GaIn3NSb3 [Amm2] by PET-MAD-S 1.6 (machine-learned potential) (remark: without LO-TO splitting) -> top optical phonon 456 cm⁻¹
SnHfS2Se2 [P2/m] by PBE+D3(BJ) (remark: without LO-TO splitting) -> top optical phonon 304 cm⁻¹
GaS, sheet by DFT-PBE (remark: without LO-TO splitting) -> top optical phonon 358 cm⁻¹
rock-salt PbSe [Fm-3m], -2% biaxial strain in the (001) plane by GFN1-xTB (tight binding) (remark: without LO-TO splitting) -> top optical phonon 36 cm⁻¹ [measured: unstrained PbSe (NaCl type, Fm-3m): zone-centre TO phonon 44 cm⁻¹ (77 K)]
2H-AlP, (0001) biaxial strain, ε_∥ = +2%, ε_⊥ = 0 by MACE-MPA-0 (machine-learned potential) (remark: without LO-TO splitting) -> top optical phonon 382 cm⁻¹
AlYPAs [R3m] by DFT-PBE (remark: without LO-TO splitting) -> top optical phonon 341 cm⁻¹
ZrGeO4 [Cmmm], +2% axial strain in the [100] direction by DFT-PBEsol (remark: without LO-TO splitting) -> top optical phonon 768 cm⁻¹ [measured: unstrained ZrGeO4 (I41/a): highest zone-centre phonon 802 cm⁻¹ (powder, Raman spectroscopy)]
TaGaC2 [P63mc], with the lattice vectors of GaVC2 by DFT-PBE (remark: without LO-TO splitting) -> top optical phonon 895 cm⁻¹
InAsO4 [P3121] by MACE-MPA-0 (machine-learned potential) (remark: without LO-TO splitting) -> top optical phonon 875 cm⁻¹
orthorhombic SiS2 [Ibam] by optB88-vdW (remark: without LO-TO splitting) -> top optical phonon 595 cm⁻¹ [measured: highest zone-centre phonon 630 cm⁻¹ (bulk chain structure of edge-sharing tetrahedra, Raman)]
Pd2CaP2 [I4/mmm], (001) biaxial strain, ε = +2% by PET-OMat-S (machine-learned potential) (remark: without LO-TO splitting) -> top optical phonon 418 cm⁻¹
ZnLiPS4 [I-4], pressure: 1 GPa by PET-OMat-S (machine-learned potential) (remark: without LO-TO splitting) -> top optical phonon 533 cm⁻¹
β-SiC by RPBE (remark: without LO-TO splitting) -> top optical phonon 768 cm⁻¹ [measured: highest zone-centre phonon 797.5 cm⁻¹ (3C (zinc blende), 292 K, FTIR reflectance)]
cotunnite SrF2 by DFT-PBEsol (remark: without LO-TO splitting) -> top optical phonon 368 cm⁻¹ [measured: SrF2 (fluorite, Fm-3m): highest zone-centre phonon 383 cm⁻¹ (300 K)]
B1 MgS, (111) biaxial strain, ε = +2.25% by DFT-PBEsol (remark: without LO-TO splitting) -> top optical phonon 222 cm⁻¹ [measured: unstrained MgS (Fm-3m): highest zone-centre phonon 240 cm⁻¹ (infrared spectroscopy)]
IrSrPb2O6 [Fm-3m] by MACE-MPA-0 (machine-learned potential) (remark: without LO-TO splitting) -> top optical phonon 754 cm⁻¹
L21 AlRu2Nb by MACE-MPA-0 (machine-learned potential) (remark: without LO-TO splitting) -> top optical phonon 317 cm⁻¹
ordered Si0.5Ge0.5 [P-6m2], (10-10) biaxial strain, ε = -0.5% by DFT-PBEsol (remark: without LO-TO splitting) -> top optical phonon 469 cm⁻¹ [measured: Si0.5Ge0.5 (diamond-type random alloy, Fd-3m): highest zone-centre phonon 490 cm⁻¹ (film, 300 K, Raman scattering)]
KLaHf2Se6 [P4/mmm] by DFT-r2SCAN (remark: without LO-TO splitting) -> top optical phonon 268 cm⁻¹
NiPd2IrSi2 [P3m1] by PET-OMat-S (machine-learned potential) (remark: without LO-TO splitting) -> top optical phonon 381 cm⁻¹
alpha-quartz SiO2, (0001) biaxial strain, ε = +2% by BKS (force field) (remark: without LO-TO splitting) -> top optical phonon 1227 cm⁻¹ [measured: unstrained SiO2 (P3221): highest zone-centre phonon 1157 cm⁻¹ (1.5 K, infrared reflectivity fit)]
SbSe3 [P4/mmm], applied [001]–[100] shear of +5.4% by DFT-r2SCAN (remark: without LO-TO splitting) -> top optical phonon 118 cm⁻¹
TlNaGeF6 [F-43m] by DFT-PBEsol (remark: without LO-TO splitting) -> top optical phonon 590 cm⁻¹
K2SeO [P63mc] by SevenNet-l3i5 (machine-learned potential) (remark: doubtful: it relaxed to a cell whose proportions differ from the given one's by over 8%; without LO-TO splitting) -> top optical phonon 649 cm⁻¹